{"compound": "α-Bi2Mo3O12", "method": "B3LYP", "theoretical least direct gap [eV]": 4.44, "experiment": "band gap 2.88 eV"}
{"compound": "Ba2 In1 Te5 Y1", "space_group": "No. 36", "system": "on the r2SCAN+rVV10 structure", "method": "B3LYP", "theoretical least direct gap [eV]": 1.73, "experiment": "band gap 1.36 eV (powder, diffuse reflectance)"}
{"compound": "brunogeierite (Fe2GeO4)", "system": "on the r2SCAN+U structure", "method": "r²SCAN0", "theoretical least direct gap [eV]": 3.23, "experiment": "optical gap 2.3 eV (spinel, single crystal, approximate, optical absorption edge)"}
{"compound": "δ-NaAsSe2", "system": "on the r2SCAN+rVV10 structure", "method": "DFT-HSE06", "theoretical least direct gap [eV]": 1.65, "experiment": "NaAsSe2 (Pc): optical gap 1.87 eV (roughly, from a Tauc plot that assumes a direct gap, at room temperature, by diffuse reflectance, on a powder)"}